WGa2 [Cmcm], on the lattice of WAl2 by r2SCAN meta-GGA (remark: without LO-TO splitting) => maximum zone-center phonon frequency (no LO-TO splitting) 269 cm-1
CaCdSe$_2$ [R$\bar{3}$m, No. 166], on the lattice of CaMgSe2 by DFT (PBEsol) (remark: without LO-TO splitting) => maximum zone-center phonon frequency (no LO-TO splitting) 221 cm-1
HfNb$_3$N$_4$ [I4/mmm, No. 139] by MACE-MPA-0 (machine-learned potential) (remark: without LO-TO splitting) => maximum zone-center phonon frequency (no LO-TO splitting) 474 cm-1
Zn$_6$S$_5$Te [Cm, No. 8], +2% uniaxial strain along [010] by Stillinger-Weber (force field) (remark: without LO-TO splitting) => maximum zone-center phonon frequency (no LO-TO splitting) 454 cm-1
ordered Mg$_{0.4}$Cd$_{0.2}$Hg$_{0.4}$Te [R3m, No. 160] by PET-MAD-S 1.6 (machine-learned potential) (remark: without LO-TO splitting) => maximum zone-center phonon frequency (no LO-TO splitting) 277 cm-1
SrCo$_2$In$_2$ [I4/mmm, No. 139] by DFT (PBEsol) (remark: without LO-TO splitting) => maximum zone-center phonon frequency (no LO-TO splitting) 298 cm-1
ordered Ba$_{0.5}$Ca$_{0.5}$ [Cmmm, No. 65] by r2SCAN meta-GGA (remark: without LO-TO splitting) => maximum zone-center phonon frequency (no LO-TO splitting) 117 cm-1
CuAl$_2$Se$_3$I [Cm, No. 8] by DFT (PBEsol) (remark: without LO-TO splitting) => maximum zone-center phonon frequency (no LO-TO splitting) 381 cm-1
Cu2CdGeTe4 [I-42m], at 1 GPa by DFT (PBEsol) (remark: without LO-TO splitting) => maximum zone-center phonon frequency (no LO-TO splitting) 226 cm-1
B1 ZnO by AM05 (remark: without LO-TO splitting) => maximum zone-center phonon frequency (no LO-TO splitting) 237 cm-1 [lab value: ZnO (P63mc): highest zone-centre phonon 551.7 cm⁻¹ (single crystal, 10 K, inelastic neutron scattering)]
Cr2Ir [Cmcm], +1.12% shear strain between [100] and [010] by r2SCAN meta-GGA (remark: without LO-TO splitting) => maximum zone-center phonon frequency (no LO-TO splitting) 275 cm-1
CsPbIrH$_6$ [P3m1, No. 156] by r2SCAN meta-GGA (remark: without LO-TO splitting) => maximum zone-center phonon frequency (no LO-TO splitting) 2068 cm-1